First-principles data

Q: What does optB88-vdW give for AlB2-type tantalum diboride (P6/mmm, No. 191)?
A: The DOS near EF (about ±0.4 eV) is 0.342 states/eV per atom.

Task: estimate the PBEsol result for Y4Cd2MgZnAs4O4 (I-42m, No. 121).
Answer: effective mass of electrons 1.02 m0

Task: estimate the r²SCAN+rVV10 result for Sn(Ta) (site 2 of 2) in 6R-tantalum(IV) selenide (sublattice concentration 1/8).
Answer: DOS near EF (about ±0.4 eV) 0.437 states/eV per atom

Q: What does HSE06 give for Ta5NbC3 (P3m1)?
A: The DOS near EF (about ±0.4 eV) is 0.209 states/eV per atom.

Task: estimate the LDA result for MgCdZn6S8 (P-42m, No. 111).
Answer: calculated max. energy gap near EF 1.831 eV and calculated energy of the lowest unoccupied state relative to the highest occupied state 1.831 eV

When undoped AgAlTe2 (I-42d) is measured, the band gap is 2.27 eV (300 K, room-temperature measurement quoted from Tell et al.).
Task: estimate the HSE06 result for Ru(Ag) in chalcopyrite silver aluminum ditelluride (x_Ru = 10%).
Answer: calculated max. energy gap near EF 1.701 eV, calculated energy of the lowest unoccupied state relative to the highest occupied state 1.701 eV, M_tot per cell 3 μ_B and maximum local spin moment 2.231 μ_B

Q: What does vdW-DF2 give for Zr6Ru2PtSi6 (Immm, No. 71) (remark: doubtful: it includes the strain energy of another functional's geometry)?
A: The mixing energy relative to Zr2RuSi2 and Zr2PtSi2 in the Immm structure is 5.237 meV/atom.

Q: What does r2SCAN give for Nb(Zr) in Zr4RhGe (I422, No. 97) (sublattice concentration 1/16)?
A: The DOS near EF (about ±0.4 eV) is 0.931 states/eV per atom.

Task: estimate the HSE06 result for Mn substituting for Cd (site 2 of 4) in Mg2Cd4S5Se (Cm) (1 in 12) (remark: doubtful: it includes the strain energy of another functional's geometry).
Answer: substitution energy E_sub -0.8 eV

Q: What does r²SCAN+SOC give for LaCu2SnSb (Cmme, No. 67)?
A: The DOS near EF (about ±0.4 eV) is 0.193 states/eV per atom.

Q: What does PBEsol0 give for Au2ZnAt4 (P-42m, No. 111)?
A: The calculated max. energy gap near EF is 1.614 eV and the calculated energy of the lowest unoccupied state relative to the highest occupied state is 1.614 eV.

Q: What does mBEEF give for a BaRhGe3(100) slab (I4mm, No. 107) (11.3 Å thick film)?
A: The E_vac − EF is 3.7 eV.

Task: estimate the MACE-MPA-0 (machine-learned potential) result for TaNb3Ni4 (I4mm, No. 107).
Answer: bulk modulus B0 150 GPa

Task: estimate the PBEsol result for Cr(Si) (site 2 of 2) in two-layer pseudowollastonite (monocalcium silicate) (C2/c, No. 15) (sublattice concentration 1/6).
Answer: M_tot per cell 2 μ_B

Task: estimate the r²SCAN+rVV10 result for Pd(Si) in A15 trimolybdenum silicide (sublattice concentration 1/8).
Answer: substitution energy E_sub 1.5 eV

Q: What does r2SCAN give for Zr substituting for Lu (site 3 of 4) in Sr3Lu4O9 (R3) (1 in 8)?
A: The substitution energy E_sub is 1.1 eV.